Simulation summary

Fe2S3N (Cc) by HSE12s → net moment 0.2 μB per atom
Ti3Cu2In3 (P-62m), +1.6% biaxial strain in the (0001) plane, other dimensions held by PBEsol → net moment 0.0 μB per atom
Mn2CrGeS6 (R3), +3% uniaxial strain along [0001] by HSE06 → net moment 1.0 μB per atom
calcium cobalt nickel germanide CaCoNiGe2 (I-4m2), -3% biaxial strain in the (001) plane, other dimensions held by HSEsol → net moment 0.2 μB per atom
Co7Al intermetallic (Fm-3m) by revTPSS → net moment 1.3 μB per atom
calcium iron niobium oxide Ca3FeNb2O9 (P-3m1), at 3 GPa by HSE06 → net moment 0.3 μB per atom
FePd2Ni intermetallic (P2/m) by LDA → net moment 1.1 μB per atom
cesium osmium bromide CsOsBr6 (R-3m), at 4 GPa by LDA (remark: doubtful: a missing or small moment may come from starting with too little spin, or none) → net moment 0.1 μB per atom
manganese tin sulfide MnSnS3 (P21/m), spins ferromagnetic by HSEsol → net moment 0.9 μB per atom
Ti2Fe2RhPtAl2 (P-4m2) by v2-sregTM (remark: doubtful) → net moment 0.1 μB per atom
MnFe5Ni2 intermetallic (I4/mmm) by PBEsol → net moment 1.9 μB per atom
L10 FePt (P4/mmm), at 2 GPa by HSE03 → net moment 1.8 μB per atom [lab value: FePt (P4/mmm) at ambient pressure: net moment 1.7 μB/atom]
manganese osmium silicide MnOsSi2 (P21) by PBEsol → net moment 0.2 μB per atom
niobium manganese selenide Nb2MnSe4 (C2/m), spins alternating (110) planes by r2SCAN → net moment 0.0 μB per atom
HfPdMn (I4mm) by BEEF-vdW (remark: not the ground state) → net moment 1.1 μB per atom
Cs2MnF5 (P4/mmm) by HSE06 (remark: not the ground state) → net moment 0.5 μB per atom